Simulation summary

Ga4 S2 Se1 Te1, 2D form by B3LYP+D3(BJ)-ATM → computed band gap 2.6 eV
Bi1 Li2 Nb1 O6 [R-3] by DFT-PBEsol (remark: without LO-TO splitting) → highest zone-center phonon frequency 752 cm⁻¹
fluorite-type NiSi2 by DFT-PBEsol → density of states within about 0.2 eV of the Fermi level 0.298 states/eV per atom, mean Fermi velocity 6.612 10⁵ m/s
Co4 La1 P4 Y1 [C2/m], -2% equibiaxial strain in (001) by DFT-PBE → lattice constant a 10.21 Å, lattice constant b 3.822 Å, lattice constant c 7.873 Å, density 6.836 g/cm³, mean distance to the nearest neighbour 2.381 Å, shortest distance from Co to its first shell of neighbours 2.221 Å
F7 Hg2 Mn1 Na1 [Imma] by DFT-r2SCAN → largest spin moment on one atom 4.640 μB
TaW2ReSe8 [Pmm2] by DFT-PBE → computed band gap 0.0 eV
Ge1 S1 [P63/mmc] by rev-vdW-DF2 → density 4.275 g/cm³, mean distance to the nearest neighbour 2.736 Å, lattice constant a 3.734 Å, lattice constant c 6.737 Å, shortest distance from Ge to another atom 2.736 Å [observed: Ge1 S1 (amorphous): density = 3.31 g/cm³]
monoclinic Cr3Se4, uniaxial ε_[010] = +1.6%, ε_⊥ = 0 by DFT-PBE → mean distance to the nearest neighbour 2.557 Å, shortest distance from Se to its first shell of neighbours 2.518 Å, longest distance from Se to its first shell of neighbours 2.672 Å
Ba1 O3 Sr2 [P-3m1], uniaxial ε_[0001] = -3%, ε_⊥ = 0 by AM05 → computed smallest direct gap 2.673 eV
B2 AlRu [Pm-3m] by PET-OMat-S (machine-learned potential) → formation energy -0.6 eV per atom [observed: formation enthalpy = -120 kJ/mol]
Fe2 S1 Se1 [P-6m2], using the Ti2SeS cell parameters by PET-OMat-S (machine-learned potential) → lowest optical phonon at the zone centre (negative if imaginary) 93.59 cm⁻¹
NbWO4 [Cmmm], +0.8% uniaxial strain along [010] by DFT-PBEsol → density of states within about 0.2 eV of the Fermi level 0.481 states/eV per atom, energy relative to the unstrained cell 1.079 meV/atom, uniaxial stress, positive in tension 4.229 GPa
Ag1 Au5 [P2/m], +2.4% equibiaxial strain in (001) by DFT-PBE → lattice constant a 5.185 Å, lattice constant b 3.030 Å, lattice constant c 6.967 Å, density 16.58 g/cm³, mean distance to the nearest neighbour 2.885 Å, shortest distance from Ag to its first shell of neighbours 2.881 Å
Ba2 I2 O1 [Ibam] by DFT-PBE → lattice constant a 7.787 Å, lattice constant b 14.03 Å, lattice constant c 6.889 Å, density 4.806 g/cm³, mean distance to the nearest neighbour 2.981 Å [observed: a = 7.492, b = 13.909, c = 6.747 Å (re-indexed published powder X-ray pattern, on the paper's own axes)]
Mo1 W7 [C2/m] by DFT-PBE → density of states within about 0.2 eV of the Fermi level 0.492 states/eV per atom
Na2 Nb1 O6 Ta1 [R3], +3% equibiaxial strain in (0001) by DFT-PBE → energy relative to the unstrained cell 14.79 meV/atom, mean in-plane stress, positive in tension 6.045 GPa
Li1 Na1 Nb2 O6 [R3], +2.4% equibiaxial strain in (0001) by DFT-PBEsol → volume 12 Å³ per atom
NbTa3O8 [C2/m], on the lattice of NbV3O8 by DFT-PBEsol → mean distance to the nearest neighbour 1.933 Å, mean distance from the Ta site to its 6 nearest neighbours 1.982 Å
CsCl-type PdMg by DFT-r2SCAN → density 6.914 g/cm³, mean distance to the nearest neighbour 2.732 Å, lattice constant a 3.155 Å, mean distance from the Mg site to its 8 nearest neighbours 2.732 Å [observed: a = 3.12 Å (diffraction)]
B2 Hf1 V1 [Pmn21] by DFT-PBEsol → volume 11 Å³ per atom
S1 Se1 Sn1 [R3m], uniaxially strained by +1.6% along [1-100] by rSCAN → computed smallest direct gap 0.860 eV
Mg1 Mn6 Sn6 [P6/mmm], -1.5% equibiaxial strain in (0001) by MACE-MPA-0 (machine-learned potential) → energy relative to the unstrained cell 4.307 meV/atom, mean in-plane stress, positive in tension -2.623 GPa
Ge8 Se3 Te5 [Cm] by DFT (LDA) (remark: doubtful: it includes the strain energy of another functional's geometry) → formation energy -0.1 eV per atom
Li2 O6 Ta1 V1 [R3], uniaxial ε_[0001] = +3%, ε_⊥ = 0 by optB88-vdW (remark: doubtful) → mean electron effective mass 2.53 electron masses